First-principles data

CsMnVF6 (space group P312)
functional: DFT (LDA)
highest spin magnetic moment among all atomic sites: 4.555 μB

trirutile NiTa₂O₆
functional: DFT (r2SCAN)
highest spin magnetic moment among all atomic sites: 1.677 μB
experiment: ordered moment = 1.6 μB (for Ni, 1.5 K, neutron powder diffraction)

H₂FeO₂ (space group C2/m), keeping the H₂MnO₂ lattice
functional: rev-vdW-DF2
highest spin magnetic moment among all atomic sites: 3.559 μB
experiment: unstrained H2FeO2 (P-3m1): ordered moment = 3.5 μB (for Fe, 10 K, neutron powder diffraction)

BaReF₆ (barium rhenium fluoride) (space group R3̄)
functional: DFT (r2SCAN)
highest spin magnetic moment among all atomic sites: 2.422 μB

C₄H₁₆Cl₄FeN₂ (space group P2₁/c)
functional: PBEsol+SOC
highest spin magnetic moment among all atomic sites: 3.408 μB
maximum magnitude of the site-projected orbital moment: 0.097 μB

Mn₂S₃ (manganese sulfide) (space group R3̄c)
functional: hybrid DFT (HSE06)
highest spin magnetic moment among all atomic sites: 3.486 μB

Sr₂CaNi₃O₆ (strontium calcium nickel oxide) (space group Fmmm)
functional: PBE+U
highest spin magnetic moment among all atomic sites: 1.700 μB

NiF₃ (nickel fluoride) (space group R3̄)
functional: vdW-DF2
highest spin magnetic moment among all atomic sites: 1.260 μB

Mn3O (space group P6322)
functional: hybrid DFT (HSE06)
remark: not the ground state
highest spin magnetic moment among all atomic sites: 3.371 μB

NpH₃ (neptunium hydride) (space group P3̄m1)
functional: DFT (r2SCAN)
remark: doubtful: the result may have an error that comes from the set-up or the analysis
highest spin magnetic moment among all atomic sites: 2.921 μB

Ca2VO4 (space group Pbam), spins alternating (010) planes
functional: DFT (r2SCAN)
highest spin magnetic moment among all atomic sites: 1.008 μB
energy relative to the ferromagnetically initialized configuration: -0.12 meV per V atom

CuS₂C₂O₆F₆ (space group P1̄), uniaxially strained by -1.5% along [010]
functional: rev-vdW-DF2
highest spin magnetic moment among all atomic sites: 0.659 μB
E_strained − E_unstrained: 0.592 meV/atom
axial stress under uniaxial loading (tensile positive): -0.480 GPa

NiGaF6 (space group R-3), spins ferromagnetic
functional: DFT (r2SCAN)
highest spin magnetic moment among all atomic sites: 2.208 μB

Fe₂PtNiN (iron platinum nickel nitride) (space group P4/mmm), 10 GPa
functional: M06-SX
highest spin magnetic moment among all atomic sites: 3.296 μB

CsK2MnSe4 (space group I-42m)
functional: DFT (PBEsol)
highest spin magnetic moment among all atomic sites: 1.836 μB

LaFeO₃ (lanthanum iron oxide) (space group R3̄c), 90° spiral magnetic order
functional: HSEsol
highest spin magnetic moment among all atomic sites: 3.914 μB
experiment: LaFeO3 (Pnma): ordered moment = 4.4 μB (for Fe, 110 K, neutron powder diffraction)

YNiO₂ (yttrium nickel oxide) (space group P4/mmm), keeping the LaNiO₂ lattice
functional: r²SCAN+SOC
remark: doubtful
highest spin magnetic moment among all atomic sites: 0.893 μB

NpCl3 (space group P63/m), +0.5% uniaxial strain along [0001]
functional: MS0
highest spin magnetic moment among all atomic sites: 3.972 μB
E_strained − E_unstrained: 0.083 meV/atom
axial stress under uniaxial loading (tensile positive): 0.209 GPa

BaVAs₂O₈ (space group C2/m), under biaxial strain of -0.5% in the (001) plane
functional: DFT (r2SCAN)
highest spin magnetic moment among all atomic sites: 0.991 μB
E_strained − E_unstrained: 0.531 meV/atom
avg. in-plane stress (+ = tension): -0.807 GPa

O (space group P4₁2₁2)
functional: DFT (LDA)
highest spin magnetic moment among all atomic sites: 1.000 μB
E − E(C2/m): 6.08 meV/atom

U₃O₈ (uranium oxide) (space group P6̄2m)
functional: BEEF-vdW
highest spin magnetic moment among all atomic sites: 0.735 μB

C₁₂H₃₆Cl₁₂O₆S₆Tc₃ (space group P1̄)
functional: DD-RSH-CAM
highest spin magnetic moment among all atomic sites: 2.725 μB

MnIr₃Al₂ intermetallic (space group P3̄m1), AFM ↑↓↑↓
functional: DFT (PBEsol)
highest spin magnetic moment among all atomic sites: 3.474 μB
ΔE vs. the calculation with initially parallel spins: 51.10 meV per Mn atom
DOS within ~0.4 eV of EF: 0.392 states/eV per atom

V₂RhSbO₆ (space group P1)
functional: PBE+U
highest spin magnetic moment among all atomic sites: 1.900 μB